PBEsol run on cotunnite-type ThS₂ finished: cell volume per atom = 21.7 A^3/atom; vs experiment: volume = 22.29 Å³/atom (diffraction)
PBEsol run on Pb₃S₂Se (P3̄m1, #164) (remark: without LO-TO splitting) finished: ω_max(Γ) = 228 cm-1
r2SCAN run on TaB₂ (P6₃/mmc, #194), cell parameters taken from WB₂ finished: density of states within about 0.4 eV of the Fermi energy = 0.097 states/eV per atom
HSE06@PBE run on InGaAlN3 (Cm), +3% biaxial strain in the (001) plane, other dimensions held finished: calculated minimum direct band gap = 2.048 eV
PBEsol run on BaRu3O6 (R3m) (remark: doubtful: the cell's symmetry or starting geometry may have kept it from a lower structure) finished: E_form = -1.03 eV per atom
PBEsol run on WRuC (R3m, #160) finished: E_form = 0.16 eV per atom
LDA run on A15 V₃Ga (Pm3̄n, #223), +5.4% shear, axes [001] and [110] finished: density of states within about 0.2 eV of the Fermi energy = 1.726 states/eV per atom, largest local spin magnetic moment μ_spin = 0.000 μ_B
PET-MAD-S 1.6 (machine-learned potential) run on HfNb2Mo3N6 (P3m1) (remark: without LO-TO splitting) finished: ω_max(Γ) = 552 cm-1
PW91 run on TaCdSe2 (P-6m2) finished: E_form = -0.60 eV per atom
PBE run on MgO (P6₃mc, #186) finished: cell volume per atom = 12.2 A^3/atom; vs experiment: MgO (Fm-3m): volume = 9.34 Å³/atom (diffraction)
PET-OMat-S (machine-learned potential) run on Cr₂SbBi (P6̄m2, #187) finished: cell volume per atom = 21.8 A^3/atom
r2SCAN run on YScAl₂O₆ (P3̄m1, #164), (101̄0) plane strained biaxially by -2.4% finished: cell volume per atom = 10.8 A^3/atom
PBE run on LiZnSb (P4/nmm, #129), (100) plane strained biaxially by +1% (remark: doubtful) finished: density of states within about 0.2 eV of the Fermi energy = 0.076 states/eV per atom, average in-plane normal stress (+ tensile, − compressive) = 0.820 GPa
MACE-MPA-0 (machine-learned potential) run on Ba₃HfSnO₇ (I4mm, #107) finished: E_form = -2.90 eV per atom
PBEsol run on hexagonal antiperovskite NaBa₃N finished: unit cell dimension a = 8.358 Å, c-axis length = 6.858 Å, theoretical density = 3.594 g cm⁻³, average nearest-neighbor distance ⟨dNN⟩ = 2.999 Å, shortest Ba–neighbor distance in the first coordination shell = 2.701 Å, maximum first-shell bond length around barium = 2.701 Å; vs experiment: a = 8.441 Å
PET-OMat-S (machine-learned potential) run on ordered In₀.₂Sc₀.₈N (R3̄m, #166) finished: E_form = -1.51 eV per atom